Benchmark for GdBi (Fm-3m)

### Lattice constant a
| source | value | notes |
|---|---|---|
| PBEsol | 6.293 Å | calculated |
| expt. | 6.32 Å | rock salt |
| expt. | 6.311 Å | NaCl type |
| expt. | 6.295 Å | - |
| expt. | 6.3 Å | - |